First-principles data

Task: estimate the r2SCAN+rVV10 result for α-beryllium iodide (Ibam, No. 72).
Answer: averaged effective mass of the heavier carrier type (electron or hole) 1.96 m₀ and heavier-to-lighter carrier mean effective mass ratio 2.19

Q: What does r²SCAN give for wurtzite zinc telluride?
A: The E_f is -0.6 eV per atom.
When ZnTe (F-43m) is measured, the formation enthalpy is -119 kJ/mol (at 298 K).

Task: estimate the Boltzmann equation in PET-MAD (on a structure that the potential relaxed and DFT didn't) result for Al2 Bi1 Te2 (P3̄m1, No. 164) (temperature: 300).
Answer: phonon mean free path at 50% cumulative lattice thermal conductivity at room temperature (BTE, machine-learning potential) 55.9 nm

Task: estimate the r2SCAN with independent particles and HSE06's gap, at long wavelengths result for B1 K1 O4 Si1 (Pna2₁, No. 33) (gap: HSE06, wavelength: 589, thickness: 500).
Answer: static refractive index in the independent-particle approximation 1.57 and static birefringence Δn (IPA) 0.010

Q: What does r²SCAN give for Lu1 Mg1 Pd1 (P6̄2m, No. 189)?
A: The cell volume per atom is 21 Å3/atom.

Task: estimate the PBEsol, for the best-conducting or the mean polarisation result for Hg1 Li9 (R3̄m, No. 166) (wavelength: 555, thickness: 10).
Answer: energy ħω_pl of the lowest plasma resonance (highest-conductivity or mean polarisation) 6.95 eV

Task: estimate the DD-r2SCANH with spin-orbit coupling result for Au1 O8 S2 Tl1 (C2/m, No. 12).
Answer: bandgap difference (lowest direct − fundamental, DD-r2SCANH) 0.06 eV

Task: estimate the GGA-PBE result for Mo1 Re2 Ti1 (Fm3̄m, No. 225).
Answer: E_f -0.3 eV per atom

Task: estimate the r2SCAN+rVV10 result for Ba4 Br6 O2 (Cmc2₁, No. 36).
Answer: crystallographic density D_x 4.56 g cm⁻³, energy relative to the most stable decomposition products 25 meV/atom and cohesive energy 4.40 eV per atom

Task: estimate the r2SCAN+rVV10 result for Pt1 Rb2 Te2 (Immm, No. 71).
Answer: lowest Γ-point optical vibrational wavenumber 42 1/cm and highest Γ-point phonon frequency including LO–TO splitting 185 1/cm

Q: What does r²SCAN give for Mg1 O10 P2 Ti2 (P1̄, No. 2)?
A: The net magnetization is 0.0 Bohr magnetons per atom.

Task: estimate the r2SCAN+rVV10 result for Li2 Si1 (R3̄m, No. 166).
Answer: net magnetization 0.0 Bohr magnetons per atom

Task: estimate the r²SCAN result for H3 Rh2 (R3m, No. 160) (remark: the magnetic order is undecided).
Answer: maximum local magnetic moment 0.18 μB, magnetization 0.12 T, Fermi-level spin polarization magnitude 51 % and E(lowest non-FM order) − E(FM) 3.7 meV per magnetic atom

Task: estimate the r²SCAN result for Li2 Pt1 Si1 (F4̄3m, No. 216).
Answer: ρ_ph(300 K) along the best-conducting direction (r2SCAN) 10.08 uOhm cm, r2SCAN electrical resistivity anisotropy ratio (max/min) 1, r2SCAN electron-phonon resistivity at 77 K in the Ziman approximation 1.55 uOhm cm, phonon-limited (1/ρ)(dρ/dT) at room temperature from r2SCAN 0.38 % per K, Drude relaxation time at room temperature (r2SCAN) 8.1 fs and Drude plasma frequency calculated with r2SCAN 7.74 eV

Q: What does r2SCAN+rVV10 give for Be1 K2 S4 Sn1 (I4̄2m, No. 121)?
A: The E_f is -1.1 eV per atom.

Q: What does r2SCAN, of the electrons alone, at long wavelengths give for Cs3 F6 In1 (P2₁/c, No. 14)?
A: The refractive index (RI) is 1.481 and the optical anisotropy Δn is 0.003.

Task: estimate the r²SCAN result for Fe1 Ir3 (Cmmm, No. 65).
Answer: maximum local magnetic moment 3.26 μB, magnetization 0.00 T, Fermi-level spin polarization magnitude 0.0 % and E(lowest non-FM order) − E(FM) -134 meV per magnetic atom

Task: estimate the HSE result for As2 Ca1 Cd2 (P3̄m1, No. 164).
Answer: calculated minimum vertical gap between the valence and conduction bands 0.95 eV and crystallographic density D_x 5.66 g cm⁻³
Measurements on As2 Ca1 Cd2 (P-3m1) find a density of 5.74 g/cm³ (CaAl2Si2 type, X-ray density, X-ray diffraction).

Task: estimate the r2SCAN+rVV10 result for monoclinic sodium antimony disulfide.
Answer: cell volume per atom 24 Å3/atom
Experimentally, NaSbS2 (P-1) has a volume of 23.95 Å³/atom (diffraction).

Q: What does HSE give for F4 O1 Sb2 (Cm, No. 8)?
A: The calculated minimum vertical gap between the valence and conduction bands is 5.92 eV.

Task: estimate the r²SCAN result for Ca3 Tl1 (Fm3̄m, No. 225).
Answer: crystallographic density D_x 4.13 g cm⁻³, energy relative to the most stable decomposition products 150 meV/atom, cohesive energy 2.29 eV per atom and Fermi-level density of states 0.79 per eV per atom

Task: estimate the r2SCAN+rVV10 result for demicheleite-(Cl) (bismuth sulfochloride).
Answer: crystallographic density D_x 5.81 g cm⁻³ and cohesive energy 3.13 eV per atom
In the lab, BiSCl (Pnma) shows a density of 6.04 g/cm³ (298 K, X-ray).

Task: estimate the r²SCAN result for tantalum nitride (P6₃/mmc, No. 194).
Answer: crystallographic density D_x 15.28 g cm⁻³, energy relative to the most stable decomposition products 112 meV/atom, cohesive energy 7.62 eV per atom and Fermi-level density of states 0.14 per eV per atom
In the lab, TaN (hexagonal, P-62m) shows a cohesive energy of 7.8 eV per atom (atomization enthalpy at 298 K, thermochemical cycle). In the lab, TaN (phase not stated) shows a density of 14.1 g/cm³ (X-ray density).

Q: What does r²SCAN give for Au1 Na1 Te1 (Cmcm, No. 63)?
A: The electronic part of the relative permittivity (ε_el) is 6.70.